DFT results

Task: estimate the PBE result for cubic BaTiO$_3$ (Pm-3m).
Answer: calculated lowest direct bandgap 1.882 eV
Experiment gives BaTiO3 (Pm-3m) a band gap of 3.41 eV (thermal gap from high-temperature equilibrium conductivity (above 600 C), conductivity minimum vs PO2).

Task: estimate the HSE06@PBE result for MgZnO$_2$ (Pmmn).
Answer: calculated lowest direct bandgap 4.772 eV
When MgZnO2 (alloy, P63mc) is measured, the band gap is 4.5 eV (film).

Task: estimate the PBE result for ZrSi$_2$C$_3$ (P3m1) (remark: doubtful: the gap is so narrow that the bands may be crossed or inverted).
Answer: calculated lowest direct bandgap 0.141 eV

Task: estimate the PBEsol result for AlSc$_2$Ga$_3$N$_6$ (P3m1).
Answer: calculated lowest direct bandgap 1.791 eV